Lu2PtCoC2 (Pmmm) was studied in DFT-PBEsol, where its calculated density equals 11.81 g/cm3, its average nearest-neighbor distance equals 2.042 Å, its unit-cell parameter a equals 3.553 Å, its cell length b equals 3.785 Å, its c-axis lattice parameter equals 6.563 Å and its average Pt-site bond length (2 nearest neighbors) equals 1.892 Å. Within DFT (LDA), B1 InAs (ε$_{biax}$ = -0.8% in the (111) plane) is found to have a D(E) averaged from about 0.2 eV below to about 0.2 eV above E$_{F}$ of 0.536 states/eV per atom, a mean Fermi velocity ⟨v$_{F}$⟩ of 8.859 10⁵ m/s, an E(ε) − E(0) of 0.972 meV per atom and an average of the two in-plane principal stresses (tension taken as positive) of -0.912 GPa. Within PBE+U, CaNi$_{2}$B$_{2}$O$_{6}$ (I$\bar{4}$2m) is found to have a net magnetic moment μ of 0.00 μ_B/atom. FeCoNi$_{6}$ (P4/mmm) was studied in DFT-PBE, where its net magnetic moment μ equals 1.06 μ_B/atom. Within DFT-PBEsol, wurtzite-derived beta-CuGaO$_{2}$ (ε$_{biax}$ = -1.5% in the (100) plane) is found to have a theoretical E$_{g}$^dir of 0.204 eV. When unstrained CuGaO2 (Pna21) is measured, the band gap is 1.47 eV (powder, diffuse reflectance absorption edge). BiAlSe$_{3}$ (R3c) was studied in PBE+D3(BJ), where its directional harmonic mean hole mass ⟨1/m$_{h}$*⟩⁻¹ equals 0.437 m0. Within DFT-r2SCAN, A15 Nb$_{3}$Pt (Pm$\bar{3}$n) (ε$_{biax}$ = +1.5% in the (111) plane) is found to have a theoretical bandgap energy of 0.00 eV. Measurements on unstrained Nb3Pt (A15, Pm-3n) find a band gap of 0 eV (a metal, no gap). Within PW91, TiCrO4 (Pmn21) (+2.25% shear strain between [010] and [001]) is found to have a D(E) averaged from about 0.4 eV below to about 0.4 eV above E$_{F}$ of 0.199 states/eV per atom, a spin polarisation of the electronic states near the Fermi level of 99.43 % and a maximum site-projected spin moment of 1.999 Bohr magnetons. Within DFT-PBEsol, ordered Sn$_{0.5}$Si$_{0.5}$O$_{2}$ (P2) (+2% [010] uniaxial strain) is found to have an electron effective mass m* of 0.46 m0. A two-dimensional structure of MoReS$_{3}$Se (isotropic in-plane strain of +1%) was studied in DFT-r2SCAN, where its D(E) averaged from about 0.2 eV below to about 0.2 eV above E$_{F}$ equals 0.565 states/eV per atom. Mn5CdSe (P4/mmm) was studied in DFT (LDA), where its net magnetic moment μ equals 0.00 μ_B/atom. Within DFT-PBEsol, MgSnO3 (R3c) (-2% uniaxial strain along [0001]) is found to have an E(ε) − E(0) of 3.143 meV per atom and a uniaxial tensile stress (negative in compression) of -4.217 GPa. Li$_{8}$HfO$_{6}$ (R$\bar{3}$) was studied in PET-OMAD-S (machine-learned potential), where its volume per atom equals 8.7 Å3/atom. wurtzite ZnS was studied in PBEsol+D3(BJ), where its theoretical E$_{g}$^dir equals 2.277 eV. Experiment gives ZnS (P63mc) a band gap of 3.87 eV. ordered Na$_{0.5}$Li$_{0.5}$Br (P4/mmm) was studied in DFT (LDA), where its elastic stiffness c13 equals 12.78 GPa, its elastic stiffness c33 equals 61.15 GPa, its elastic stiffness c44 equals 13.49 GPa, its Voigt-Reuss-Hill Poisson ratio ν$_{VRH}$ equals 0.253, its longitudinal wave speed c$_{L}$ in a polycrystal equals 3.815 km/s and its polycrystalline transverse sound velocity equals 2.193 km/s. TaSi4C5 (Cm) was studied in GFN1-xTB (tight binding), where its bulk modulus equals 184 GPa. Hf$_{2}$TiNbN$_{4}$ (Imma) (ordered Imma structure with 46% unlike-atom pairs) was studied in TPSS, where its theoretical bandgap energy equals 0.00 eV. TaCo$_{6}$Ge$_{6}$ (P6/mmm) (+2% [1$\bar{1}$00] uniaxial strain) was studied in DFT-r2SCAN, where its volume per atom equals 12.8 Å3/atom. Within DFT (LDA), BaPbZr2O6 (Pmm2) is found to have a volume per atom of 14.1 Å3/atom. Within PET-MAD-S 1.6 (machine-learned potential), PbSi$_{3}$C$_{2}$Ge$_{2}$ (P3m1) is found to have a bulk modulus of 88 GPa. Within PET-OMat-S (machine-learned potential), TaV$_{4}$WC$_{6}$ (P$\bar{6}$) (ε$_{biax}$ = +1.6% in the (0001) plane) is found to have a volume per atom of 10.1 Å3/atom. Within DFT-PBEsol, ZnGeN$_{2}$ (R3m) (+2% [0001] uniaxial strain) is found to have a volume per atom of 11.7 Å3/atom. Measurements on unstrained ZnGeN2 (Pna21) find a volume of 11.40 Å³/atom (diffraction). Within optB88-vdW, TiNb$_{3}$Al$_{2}$C$_{2}$ (P$\bar{3}$m1) (ε$_{biax}$ = -2% in the (0001) plane) is found to have a D(E) averaged from about 0.4 eV below to about 0.4 eV above E$_{F}$ of 0.352 states/eV per atom. Within PBE+D4, Mg2TlAlCl8 (Cmmm) (remark: doubtful: it includes the strain energy of another functional's geometry) is found to have a formation energy per atom of -1.56 eV/atom. A two-dimensional structure of Hf$_{2}$N$_{2}$FBr was studied in DFT-PBE (remark: doubtful), where its electron affinity equals 3.97 eV. Y$_{3}$Co$_{6}$Ga$_{2}$ (Im$\bar{3}$m) was studied in DFT-PBE, where its formation energy per atom equals -0.32 eV/atom. Within AM05, WMo (Cmmm) (+0.8% uniaxial strain along [001]) is found to have a volume per atom of 15.6 Å3/atom. Within DFT-HSE06, ordered Hf$_{0.75}$Ti$_{0.25}$O$_{2}$ (Pmmm) (remark: doubtful: it includes the strain energy of another functional's geometry) is found to have an energy relative to the Immm ordering of 12.67 meV per atom. Within DFT-PBEsol, ScIn$_{2}$AlO$_{6}$ (R3) is found to have a volume per atom of 11.3 Å3/atom. Within DFT-PBEsol, CaPbO$_{2}$ (Pmma) is found to have a lowest optical-branch frequency at the BZ center (negative for an imaginary mode) of 72.90 cm-1, a mean clamped-ion dielectric constant of 7.218 and a n$_{∞}$ (orientational average) of 2.687. Within PBE+D3(BJ), RbHg$_{4}$As$_{3}$ (P4/mmm) (lattice parameters set to CsHg$_{4}$As$_{3}$ values) is found to have a D(E) averaged from about 0.2 eV below to about 0.2 eV above E$_{F}$ of 0.374 states/eV per atom. Within DFT-PBEsol, Nb$_{5}$Ti$_{3}$N$_{8}$ (P2/m) (-1% [010] uniaxial strain) is found to have an E(ε) − E(0) of 1.137 meV per atom and a uniaxial tensile stress (negative in compression) of -3.510 GPa.